Calculated properties

3R-WS2 [R3m], +4.5% biaxial strain in the (0001) plane; DFT-LDA; V/N: 18.1 A^3/atom; vs expt.: unstrained WS2 (R3m): volume = 17.74 Å³/atom (diffraction)
half-Heusler ScAuSn [F-43m], at 2 GPa; AM05; V/N: 21.6 A^3/atom; vs expt.: ScAuSn (F-43m) at ambient pressure: volume = 22.04 Å³/atom (diffraction)
HfTiMoPt [P4mm]; GGA-PBEsol; V/N: 16.5 A^3/atom
ordered Rb0.75K0.25I [Cmmm]; WC; V/N: 47.3 A^3/atom
Ta2CoAl3 [R-3m], +1% uniaxial strain along [11-20]; DFT-LDA; V/N: 14.2 A^3/atom
copper(II) sulphide (CuS) [P6_3mc], under biaxial strain of -2.4% in the (0001) plane; r²SCAN; V/N: 16.9 A^3/atom; vs expt.: unstrained CuS (P63/mmc): volume = 17.04 Å³/atom (diffraction)
YIr2B2C [I4/mmm]; r²SCAN; V/N: 12.5 A^3/atom
IrAgCuGa [F-43m]; PET-OMAD-S (machine-learned potential); V/N: 13.8 A^3/atom
BaLi4As2 [R-3m]; HSE; V/N: 20.5 A^3/atom
Zr2PtS4Se2 [P3m1]; r2SCAN+D3(BJ); V/N: 22.3 A^3/atom
NaCl-type indium monoarsenide, under biaxial strain of +2% in the (001) plane; PET-OMat-S (machine-learned potential); V/N: 24.5 A^3/atom; vs expt.: unstrained InAs (F-43m): volume = 27.79 Å³/atom (diffraction)
CoCu2Sn2 [P-6m2]; HSE12s; V/N: 16.2 A^3/atom
AgIF6 [Fm-3m]; DFT-LDA; V/N: 20.1 A^3/atom
ordered Sc0.5Al0.5N [P4/mmm], at 3 GPa; DFT-LDA; V/N: 9.5 A^3/atom
Zr4CdGa [I422], uniaxial strain ε = -2% along [110]; HSE; V/N: 21.3 A^3/atom
TaVPt2 [P4/mmm]; GGA-PBEsol; V/N: 14.8 A^3/atom
Ca2NI [P6_3/mmc], at 0.5 GPa; r²SCAN; V/N: 22.5 A^3/atom
HfTiAg [P4/nmm]; PET-OMAD-S (machine-learned potential); V/N: 18.2 A^3/atom
Ti4Zn [I4/mmm], under biaxial strain of -1.2% in the (100) plane; GGA-PBEsol; V/N: 15.8 A^3/atom
NbCdGa2 [P4/mmm]; HSE; V/N: 17.1 A^3/atom
NiIn2 [Fm-3m], under biaxial strain of +2% in the (001) plane; HSE; V/N: 20.1 A^3/atom
HfTiSSe3 [P3m1], at 1.5 GPa; rVV10; V/N: 22.6 A^3/atom
InAl6N7 [R3m], uniaxial strain ε = +0.5% along [0001]; r2SCAN+D3(BJ); V/N: 11.0 A^3/atom
Zr2ZnIn [P4/mmm]; r²SCAN; V/N: 20.1 A^3/atom
Na2ZnSiS2Se2 [Fmm2], under biaxial strain of +2.4% in the (010) plane; DFT-LDA; V/N: 23.9 A^3/atom
TiVW [I4mm]; r²SCAN; V/N: 15.3 A^3/atom
ZrSn2Se6 [R-3]; SCAN+rVV10; V/N: 26.6 A^3/atom
Sn2Ge3C [Imm2]; MS-PBEl; V/N: 22.3 A^3/atom
Ti3Mo2Pt [P4/mmm]; GGA-PBEsol; V/N: 15.3 A^3/atom
AlPb3 [Pm-3m]; r2SCAN+rVV10; V/N: 28.2 A^3/atom
Mg2ScWO6 [C2/m]; HSE; V/N: 11.0 A^3/atom
WPd3Cu2 [P4/mmm]; r²SCAN; V/N: 13.8 A^3/atom